Computed values

r2SCAN+rVV10 run on BaGa2SiSe6 (space group #1) finished: volume = 26.2 Å³ per atom
r2SCAN+U run on Fe2CrTcO6 (space group P1) finished: volume = 10.4 Å³ per atom
r2SCAN+rVV10 run on Sn2P2S6 (space group #148) finished: volume = 24.1 Å³ per atom [measured: Sn2P2S6 (P21/c): volume = 22.66 Å³/atom (diffraction)]
DFT-r2SCAN run on PaCo2Ga2 (space group #139) finished: volume = 16.0 Å³ per atom